First-principles data

| formula | space group | case | theory | result | lab value |
|---|---|---|---|---|---|
| AgNiAl | I4mm | Co substitutional on Ni (Co_{Ni}), 1 in every 9 substituted | GGA-PBE | unit-cell edge length a 2.989 Å; c lattice constant 9.515 Å; ⟨d_NN⟩ (dopant site, 4-fold coordination) 2.410 Å; relative variation of the volume per atom -0.093 % | - |
| Cu3Zn3P4 | P-43m | S substituting for P, 25% S | GGA-PBE | unit-cell edge length a 5.550 Å; ⟨d_NN⟩ (dopant site, 6-fold coordination) 2.457 Å; relative variation of the volume per atom 1.413 % | - |
| GeSb2Se4 | R3m | - | rev-vdW-DF2 | unit-cell edge length a 4.022 Å; c lattice constant 38.97 Å; crystallographic density D_x 5.768 g/cm3; average distance from each atom to its closest neighbor 2.793 Å; mean interlayer d-spacing 12.99 Å | - |
| In4AsP3 | P-43m | - | GGA-PBE | unit-cell edge length a 6.014 Å; crystallographic density D_x 4.787 g/cm3; average distance from each atom to its closest neighbor 2.597 Å; mean P–neighbor distance (4 nearest neighbors) 2.590 Å | - |
| LuAlO3 | Cm | - | GGA-PBE | unit-cell edge length a 11.60 Å; b 3.177 Å; c lattice constant 7.372 Å | - |
| MgZnSnGeO6 | R3 | Al substituting for Zn, 1 in 4 | GGA-PBEsol | unit-cell edge length a 5.159 Å; c lattice constant 13.80 Å; ⟨d_NN⟩ (dopant site, 3-fold coordination) 1.882 Å; relative variation of the volume per atom -0.326 % | - |
| In3P2As | Cm | - | GGA-PBEsol | unit-cell edge length a 15.55 Å; b 4.192 Å; c lattice constant 9.997 Å; crystallographic density D_x 5.095 g/cm3; average distance from each atom to its closest neighbor 2.555 Å; β (conventional cell) 105.7 degrees | - |
| Ga6N5As | P3m1 | - | GGA-PBEsol | unit-cell edge length a 3.268 Å; c lattice constant 16.71 Å | - |
| Sn3Ge3N8 | Imm2 | Bi substitutional on Ge (Bi_{Ge}) (4-fold site), 1 in every 6 substituted | GGA-PBEsol | unit-cell edge length a 6.170 Å; b 6.277 Å; c lattice constant 8.772 Å; ⟨d_NN⟩ (dopant site, 4-fold coordination) 2.218 Å; relative variation of the volume per atom 4.518 % | - |
| L11 NiCu | R-3m | Li substituting for Ni, 12.5% Li | GGA-PBEsol | unit-cell edge length a 2.476 Å; c lattice constant 12.20 Å; ⟨d_NN⟩ (dopant site, 12-fold coordination) 2.486 Å; relative variation of the volume per atom 0.346 % | - |
| SnSi7C8 | F-43m | - | LDA | unit-cell edge length a 8.831 Å | - |
| Be2GeSiAs4 | I-4 | S substitutional on As (S_{As}), 1 in every 16 substituted | r²SCAN | unit-cell edge length a 5.374 Å; c lattice constant 10.70 Å; ⟨d_NN⟩ (dopant site, 4-fold coordination) 2.313 Å; relative variation of the volume per atom -0.436 % | - |
| CrTaO4 | Cmmm | - | GGA-PBEsol | unit-cell edge length a 6.452 Å; b 6.556 Å; c lattice constant 3.041 Å | - |
| LaAuIn | P-62m | Ag substitutional on Au (Ag_{Au}) (next to 6 In and 3 La), 1 in every 9 substituted | GGA-PBEsol | unit-cell edge length a 7.723 Å; c lattice constant 4.272 Å; ⟨d_NN⟩ (dopant site, 9-fold coordination) 2.981 Å; relative variation of the volume per atom 0.158 % | - |
| Sr2SeS | P4/nmm | Sb substituting for Se (site 2 of 2), 12.5% Sb | GGA-PBE | unit-cell edge length a 4.397 Å; c lattice constant 24.85 Å; ⟨d_NN⟩ (dopant site, 6-fold coordination) 3.190 Å; relative variation of the volume per atom 1.511 % | - |
| C15 HfFe2 | Fd-3m | Mn substituting for Fe, 25% Mn | GGA-PBE | unit-cell edge length a 6.986 Å; ⟨d_NN⟩ (dopant site, 6-fold coordination) 2.480 Å; relative variation of the volume per atom 0.218 % | - |
| Sr2ZnN2 | I4/mmm | - | GGA-PBEsol | unit-cell edge length a 3.827 Å; c lattice constant 12.71 Å; crystallographic density D_x 4.793 g/cm3; average distance from each atom to its closest neighbor 2.101 Å; mean Sr–neighbor distance (5 nearest neighbors) 2.674 Å | a = 3.857, c = 12.935 Å (diffraction) |
| CdSnSbBi | R3m | - | GGA-PBEsol | unit-cell edge length a 4.692 Å; c lattice constant 22.43 Å | - |
| CuInSe2 | P3m1 | - | GGA-PBEsol | unit-cell edge length a 4.060 Å; c lattice constant 6.715 Å; crystallographic density D_x 5.827 g/cm3; average distance from each atom to its closest neighbor 2.446 Å; shortest interatomic distance 2.384 Å | CuInSe2 (chalcopyrite, I-42d): density 5.77 g/cm³ |
| InGa3N4 | P63mc | Ge substituting for Ga, 1 in 12 | r²SCAN | unit-cell edge length a 6.561 Å; c lattice constant 5.332 Å; ⟨d_NN⟩ (dopant site, 4-fold coordination) 1.911 Å; relative variation of the volume per atom 0.814 % | - |
| BaPbHf2O6 | Pmm2 | - | GGA-PBE | unit-cell edge length a 4.197 Å; b 8.384 Å; c lattice constant 4.209 Å | - |
| A15 Nb3Ge | - | W substitutional on Nb (W_{Nb}), 1 in every 24 substituted | r²SCAN | unit-cell edge length a 5.137 Å; ⟨d_NN⟩ (dopant site, 14-fold coordination) 2.961 Å; relative variation of the volume per atom -0.558 % | - |
| Cd6S5Se | P-3m1 | As substitutional on S (As_{S}) (site 2 of 3), 1 in every 15 substituted | GGA-PBEsol | unit-cell edge length a 3.852 Å; c lattice constant 18.96 Å; ⟨d_NN⟩ (dopant site, 6-fold coordination) 2.747 Å; relative variation of the volume per atom 0.588 % | - |
| InGaSe2 | R3m | Sb substitutional on Se (Sb_{Se}) (next to 3 In), 1 in every 14 substituted | PBE+D3(BJ) | unit-cell edge length a 3.938 Å; c lattice constant 24.03 Å; ⟨d_NN⟩ (dopant site, 3-fold coordination) 2.760 Å; relative variation of the volume per atom 0.735 % | - |
| GeSi4C4Sn | P3m1 | - | GGA-PBE | unit-cell edge length a 3.305 Å; c lattice constant 14.20 Å | - |
| CaV2O6 | C2/m | - | GGA-PBE | unit-cell edge length a 10.82 Å; b 3.657 Å; c lattice constant 7.258 Å; crystallographic density D_x 2.800 g/cm3; average distance from each atom to its closest neighbor 1.791 Å; β (conventional cell) 100.7 degrees | a = 10.049, b = 3.671, c = 7.033 Å (powder XRD, on the paper's own axes) |
| perovskite CdSnO3 | - | - | GGA-PBE | unit-cell edge length a 5.650 Å; b 8.009 Å; c lattice constant 5.539 Å; crystallographic density D_x 7.397 g/cm3; average distance from each atom to its closest neighbor 2.125 Å; shortest interatomic distance 2.079 Å | a = 5.577, b = 7.874, c = 5.458 Å (single crystal, 300 K, on the paper's own axes), density 7.615 g/cm³ (perovskite type, X-ray cell volume) |
| rhombohedral LaAlO3 | R-3c | - | GGA-PBE | unit-cell edge length a 5.411 Å; c lattice constant 13.19 Å | a = 3.792 Å (pseudocubic, 298 K, pseudocubic cell) |
| Ta6CN2 | P-31m | - | GGA-PBE | unit-cell edge length a 5.348 Å; c lattice constant 4.956 Å | - |
| TiAu2 | I4/mmm | - | GGA-PBEsol | unit-cell edge length a 3.413 Å; c lattice constant 8.457 Å; crystallographic density D_x 14.89 g/cm3; average distance from each atom to its closest neighbor 2.788 Å; shortest interatomic distance 2.788 Å | a = 3.419, c = 8.514 Å (C11b) |
| Ti3TaSi8 | C222 | - | GGA-PBE | unit-cell edge length a 8.285 Å; b 8.581 Å; c lattice constant 4.821 Å | - |
| ZrTiNbN3 | I4mm | under -1% of biaxial strain in the (001) plane | GGA-PBE | unit-cell edge length a 3.105 Å; c lattice constant 13.40 Å | - |